[PET-OMat-S (machine-learned potential)] AlSb [Cmcm]: shear modulus (Hill average) = 10.60 GPa, Young's modulus (Hill average) = 29.02 GPa, energy relative to the wurtzite structure = 170.5 meV/atom; vs expt.: AlSb (F-43m): shear modulus 31.9 GPa; AlSb (zincblende, F-43m): Young's modulus 79.4 GPa (isotropic polycrystal average)
[rVV10] Ge2V2Te5 [P-3m1], +4.5% shear strain between [1-100] and [11-20]: net magnetic moment = 0.5 μB/atom
[PET-OMat-S (machine-learned potential)] LuGaPAs [Pmm2], -0.8% biaxial strain in the (010) plane: volume = 26 Å³/atom
[r²SCAN] La3Ti2N3O4 [I-4m2]: hole mass (harmonic mean over directions) = 0.596 m_e